crystal & symmetry & system & method & result & experiment \\
\hline
InAlCl6 & C2 & +1.5% uniaxial strain along [100] & DFT (LDA) & computed smallest direct gap 3.666 eV & - \\
monoclinic C10Cl8 (octachloronaphthalene) & #14 & - & PBEsol+D3 & computed smallest direct gap 2.203 eV & - \\
rhombohedral Sc3IrO6 & #148 & - & B3PW91 & computed smallest direct gap 4.095 eV & - \\
trigonal Ba2GeTe3 & #164 & - & DFT-HSE06 & computed smallest direct gap 1.950 eV; Voigt–Reuss–Hill shear modulus 20.41 GPa; Young's modulus (Voigt–Reuss–Hill average) 51.51 GPa; c11 61.97 GPa; c12 19.03 GPa; c13 27.26 GPa & - \\
trigonal LiTlTiF6 & #149 & - & DFT-r2SCAN & computed smallest direct gap 3.769 eV & - \\
Al4SeS3 & P1 & on the lattice of Ga4SeS3 & r2SCAN0 & computed smallest direct gap 2.758 eV & - \\
LiAsO2 & P4/nmm & - & DD-RSH-CAM & computed smallest direct gap 1.863 eV; median energy of optical transitions 4.681 eV & - \\
tetragonal Mg2CdZn2Se5 & #119 & - & DFT-HSE06 & computed smallest direct gap 2.464 eV & - \\
trigonal GaBP2 & #156 & ε_biax = +1.6% in the (11-20) plane, all other strains zero & GW (G0W0@r2SCAN) & computed smallest direct gap 1.317 eV & - \\
hexagonal MgTe (magnesium telluride) & #194 & under 4 GPa & DFT-HSE06 & computed smallest direct gap 1.357 eV; median energy of optical transitions 5.937 eV & MgTe (F-43m) at ambient pressure: band gap = 3.5 eV (quoted in the Experimental column of Table 1) \\
InAlSe3 & Cmc21 & +3% biaxial strain in the (010) plane, other dimensions held & vdW-DF-cx & computed smallest direct gap 1.054 eV & - \\
monoclinic Cu2SiS3 & #9 & same cell size and shape as Cu2SiSe3 & r2SCANh & computed smallest direct gap 2.304 eV & - \\
trigonal Cd2PbS3 & #164 & - & DFT (LDA) & computed smallest direct gap 1.125 eV & - \\
ferruccite (sodium fluoborate) & #63 & - & HSE06@PBE & computed smallest direct gap 10.58 eV & - \\
Ga5H9 & I4mm & - & HSE06+D3(BJ) & computed smallest direct gap 3.289 eV; median energy of optical transitions 6.079 eV & - \\
SrPbSSe & R3m & on the lattice of SrCaSSe & DFT-HSE06 & computed smallest direct gap 2.248 eV & - \\